Computed values

Mg3RhAg2 (P4/mmm), (110) surface, 11.2 Å film | GGA-PBEsol | density of states within about 0.2 eV of the Fermi level 0.386 states/eV per atom
(100)-oriented Al1 B1 N2 surface (P-4m2, #115), 12.6 Å thick film | HSE12s | ionization potential 6.51 eV
SnAl2O4 (Ama2), neutral Al vacancy, 42-atom cell | HSE | calculated widest gap near the Fermi level 2.155 eV | calculated gap between filled and empty levels 1.513 eV | net spin moment of the cell 1 μB | largest spin moment on one atom 0.179 μB
Al1 Au2 Fe7 Zr2 (Pm, #6), dopants on mutually distant sites | LDA | density of states within about 0.4 eV of the Fermi level 0.946 states/eV per atom | spin polarisation near the Fermi level -36.71 % | net spin moment of the cell 25.93 μB | largest spin moment on one atom 2.097 μB
Ba1 Cu1 N1 (P4₂/mmc, #131), La_{Ba} defect, 1 out of 8 | r²SCAN | lattice constant a 3.769 Å | lattice constant c 8.105 Å | mean distance from the doped site to its 4 nearest neighbours 2.526 Å | change in volume per atom -1.529 %
alpha-Sb₂Te₃, Be_{Sb} defect, 1 out of 14 | r2SCAN+D3(BJ) | substitution energy 0.38 eV
(11-20)-oriented Al1 As3 In4 N2 surface (R3m, #160), 3.9 Å thick film | HSE | calculated smallest direct gap 2.447 eV
Pd3AuZn4 (P4/mmm), (110) surface, 10.2 Å film | HSE (remark: doubtful) | density of states within about 0.2 eV of the Fermi level 0.261 states/eV per atom
(001)-oriented Au1 Cs1 Se3 surface (C2/c, #15), 10.6 Å thick film | r²SCAN | surface energy 0.12 J/m2
ordered Ba₀.₅Sr₀.₂₅Ca₀.₂₅Se (P2/m, #10), As_{Se} defect (next to 3 Ba, 2 Ca and 1 Sr), 1 out of 24 | r²SCAN | substitution energy 3.02 eV
In2 Ru1 Y6 (P31m, #157) | GGA-PBEsol | lattice constant a 8.492 Å | lattice constant c 3.822 Å
Cu2 S3 Sn1 (Imm2, #44) | PET-OMat-S (machine-learned potential) | shear modulus (Hill average) 26.00 GPa | Young's modulus (Hill average) 68.83 GPa | Poisson's ratio (Hill average) 0.324 | longitudinal speed of sound in a polycrystal 4.643 km/s | transverse speed of sound in a polycrystal 2.370 km/s | elastic Debye temperature 289.1 K [experiment: Cu2 S3 Sn1 (phase not stated): longitudinal speed of sound 4.95 km/s (298 K, ultrasonic), Debye temperature 218 K]
Cd1 Cu2 S2 Se2 Si1 (Fmm2, #42) | r2SCAN+SOC | hole mass (harmonic mean over directions) 0.475 m_e
Mg2 O4 V1 (Fd-3m, #227) | GGA-PBEsol | volume 10.3 Å³/atom
Sn3O4 (P21/c), Co substituting for Sn (6-fold site), 1 in 12 | rVV10 (remark: doubtful) | substitution energy 2.94 eV
Pt1 S3 Se1 Ti1 (Cm, #8) | r2SCAN+D3(BJ)-ATM | volume 20.0 Å³/atom
Co1 Ga1 Ge1 (P4/nmm, #129) | GGA-PBEsol | volume 14.0 Å³/atom
Ti8Ta2C5 (P-1), V substituting for Ti (site 2 of 4), 1 in 16 | SOGGA | density of states within about 0.4 eV of the Fermi level 0.645 states/eV per atom
gamma-GaSe, Be_{Ga} defect (site 1 of 2), 1 out of 14 | r2SCAN+D3(BJ) | lattice constant a 3.752 Å | lattice constant c 23.46 Å | mean distance from the doped site to its 4 nearest neighbours 2.261 Å | change in volume per atom -2.837 %
WMoS3Se (C2/m), sheet, 2 layers | vdW-DF-cx | ionization potential 5.70 eV
W3VS4Se4 (Cm), neutral S-on-Se antisite (site 4 of 4), 24-atom cell | HSE06+D3(BJ) (remark: doubtful: the cells may be in different spin or electronic states, so their differences needn't come from the stated change) | density of states within about 0.4 eV of the Fermi level 0.171 states/eV per atom
Cu1 Hf1 Pt2 (I4/mmm, #139) | GGA-PBEsol | calculated band gap 0.00 eV
Mo1 Rh2 Ti3 (P-3m1, #164), Ru_{Rh} defect (next to 8 Ti), 1 out of 12 | r2SCAN+SOC (remark: doubtful: it includes the strain energy of another functional's geometry) | substitution energy 0.20 eV
perovskite KVF₃, Sr_{K} defect, 1 out of 8 | TM (remark: not the ground state; doubtful: the moment doesn't fit the electron count, so bands are partly filled on this k-mesh) | calculated widest gap near the Fermi level 0.637 eV | calculated gap between filled and empty levels 0.000 eV
Hf1 O8 Ti2 W1 (P-4m2, #115), N_{O} defect (next to 1 Ti and 2 W), with 12.5% nitrogen | TM | density of states within about 0.4 eV of the Fermi level 0.394 states/eV per atom
(110)-oriented Cu1 Ni1 Ru2 surface (P4/mmm, #123), 5.4 Å thick film | SevenNet-l3i5 (machine-learned potential) | surface energy 2.19 J/m2
Cl4 K2 O2 Os1 (I4/mmm, #139) | HSE | volume 25.0 Å³/atom [experiment: volume 23.76 Å³/atom (diffraction)]
CsRbCd2P2 (P-3m1), (11-20) surface, 8.8 Å film | HSE | surface energy 0.37 J/m2
In3Ga3P5As (Pm), neutral As-on-Ga antisite (site 2 of 3), 24-atom cell | HSE | calculated widest gap near the Fermi level 0.284 eV | calculated gap between filled and empty levels 0.284 eV | net spin moment of the cell 0.000 μB | largest spin moment on one atom 0.000 μB
Co1 Mo2 Ni1 Rh4 (Ima2, #46) | MACE-MPA-0 (machine-learned potential) | formation energy -0.16 eV/atom
(100)-oriented Ag1 Ga1 Sc1 surface (Immm, #71), 6.7 Å thick film | r2SCAN+D3(BJ)-ATM | work function 4.27 eV
(001)-oriented Te3 Y2 surface (Fddd, #70), 12.9 Å thick film | HISS | calculated band gap 2.04 eV